First-principles data

- PtIr3GeSi3 (Pm): LDA enthalpy of formation -0.66 eV/atom
- zinc sulfide (P6_3mc), P63mc (form 1) before relaxation: PET-OMat-S (machine-learned potential) cell volume per atom 20.2 Å³ per atom; vs observed: ZnS (4-layer polytype, P63mc): volume = 19.81 Å³/atom (diffraction)
- Ca2Mg4SbBi3 (P3m1): PET-OMAD-S (machine-learned potential) elastic stiffness coefficient c44 26.54 GPa, Hill-averaged Poisson ratio 0.230, polycrystalline longitudinal elastic wave velocity v_l 3.635 km s⁻¹, isotropic aggregate V_S 2.151 km s⁻¹, θ_D^el 231.0 K
- TaNb3C3 (R3m): MACE-MPA-0 (machine-learned potential) elastic stiffness coefficient c44 30.68 GPa
- RuTeSe (Pmn2_1): MACE-MPA-0 (machine-learned potential) enthalpy of formation -0.37 eV/atom
- wurtzite indium phosphide (P6_3mc), [0001] axis strained uniaxially by +1.5%: revPBE cell volume per atom 27.7 Å³ per atom; vs observed: unstrained InP (F-43m): volume = 25.27 Å³/atom (diffraction)
- Mg3SSe2 (P3m1): PBE elastic stiffness coefficient c13 31.33 GPa, elastic stiffness coefficient c33 83.31 GPa, elastic stiffness coefficient c44 14.81 GPa, Hill-averaged Poisson ratio 0.340, polycrystalline longitudinal elastic wave velocity v_l 5.012 km s⁻¹, isotropic aggregate V_S 2.468 km s⁻¹
- Hf2ZrNb2N5 (I4mm): PBE electronic DOS in a window of about ±0.2 eV centered on the Fermi energy 0.353 states/eV per atom
- Ta5NbV2C8 (P2/m), [100] axis strained uniaxially by +1.5%: SCAN electronic DOS in a window of about ±0.4 eV centered on the Fermi energy 0.378 states/eV per atom
- SrAg4SbBi (R3m): SevenNet-0 (machine-learned potential) lowest zone-centre optic mode frequency (negative when imaginary) 33.84 cm-1
- Sc3AlO6 (R3): SevenNet-l3i5 (machine-learned potential) (remark: without LO-TO splitting) highest optical phonon frequency at Γ 645 cm-1
- zirconia (P4_2/nmc), +0.75% equibiaxial strain in (110): HSE06@PBE calculated smallest direct gap 6.111 eV; vs observed: ZrO2 (tetragonal, P42/nmc): smallest direct gap = 5.87 eV (film, nanostructure, 5 nm layers in Al2O3 nanolaminate, Al2O3 absorption subtracted, optical transmission and reflection)
- NaKHgTe2 (P-4m2), cell parameters taken from NaAgHgTe2: PBE0 calculated smallest direct gap 1.873 eV
- NbTaC2 (P4/mmm): SevenNet-l3i5 (machine-learned potential) cell volume per atom 11.3 Å³ per atom
- VTaO4 (Cmmm), +0.5% biaxial strain in the (100) plane: LDA electronic DOS in a window of about ±0.2 eV centered on the Fermi energy 0.613 states/eV per atom, spin polarisation of the electronic states near the Fermi level 92.71 %, maximum spin magnetic moment on a single atom 1.725 μB
- niobium carbide (P-6m2), cell parameters taken from WC: PET-OMat-S (machine-learned potential) lowest zone-centre optic mode frequency (negative when imaginary) 506.1 cm-1
- WRu (Imma): r2SCAN enthalpy of formation 0.13 eV/atom
- CsCl-type cesium auride, [001] axis strained uniaxially by +2.4%: r²SCAN+D3(BJ) (remark: doubtful) electron effective mass 0.26 m₀
- silicon-XII, -1% equibiaxial strain in (0001): PBE E_strain 2.311 meV atom⁻¹, direction-averaged in-plane stress σ_ip (positive for tension) -2.012 GPa
- fluorite-type CoSi2 (Fm-3m), -1% uniaxial strain along [111]: PBEsol cell volume per atom 12.4 Å³ per atom; vs observed: unstrained CoSi2 (Fm-3m): volume = 12.87 Å³/atom (diffraction)
- low quartz (silica): LDA calculated smallest direct gap 5.897 eV; vs observed: SiO2 (P42/mnm): optical gap = 8.75 eV (single crystal, 290 K, optical absorption threshold)
- A15 V3Sb (Pm-3n): MACE-MPA-0 (machine-learned potential) enthalpy of formation -0.16 eV/atom
- Zr3Si3N8 (R-3m): PBE harmonic mean of the directional hole effective masses 0.642 m₀
- cubic perovskite yttrium orthoaluminate (Pm-3m): TPSS harmonic mean of the directional hole effective masses 0.736 m₀